First-principles data

r2SCAN meta-GGA run on delafossite AgLuO₂ (No. 166), at a pressure of 1.5 GPa finished: a-axis lattice constant = 3.392 Å, lattice constant c = 18.67 Å, crystal density = 8.430 g/cc, mean NN distance = 2.100 Å, Ag-site bond length averaged over the 2 nearest neighbours = 2.058 Å; vs experimental value: AgLuO2 (R-3m) at ambient pressure: a = 3.409, c = 18.588 Å (powder XRD)
DFT (PBE) run on Sn₂Ge₂SeTe₃ (No. 8), -1% axial strain in the [001] direction finished: a-axis lattice constant = 14.47 Å, b = 4.313 Å, lattice constant c = 7.681 Å, crystal density = 5.967 g/cc, mean NN distance = 2.878 Å, shortest bond length from Ge to its first coordination sphere = 2.870 Å